compound; symmetry; theory; result; observed
Ag2Se; #62; HSE06; highest vibration at Γ, without the longitudinal shift, in HSE06 168 cm⁻¹; -
Cu3O4V; #121; HSE06; highest vibration at Γ, without the longitudinal shift, in HSE06 771 cm⁻¹; -
Ca3Nb2O8; Cmce; HSE06; "highest vibration at Γ, without the longitudinal shift, in HSE06 865 cm⁻¹; scattering efficiency of the strongest Raman line above 50 cm⁻¹ in HSE06 93.4 10⁻⁹ per cm and steradian; scattering efficiency of all the Raman lines above 50 cm⁻¹, longitudinal ones aside, in HSE06 286.1 10⁻⁹ per cm and steradian; share of the strongest Raman line in the spectrum's area, in HSE06 33 %"; -
Ca3WO6; R-3; HSE06; "highest vibration at Γ, without the longitudinal shift, in HSE06 828 cm⁻¹; strength of the strongest infrared line in HSE06 2882 km/mol per formula unit; strength per volume of all the infrared lines in HSE06 70.29 km/mol per Å³; share of the strongest infrared line in the strength of all, in HSE06 30 %; frequency of the strongest infrared line in HSE06 357 cm⁻¹"; Ca3WO6 (P21/c): highest zone-centre phonon 810 cm⁻¹ (polycrystal, Raman)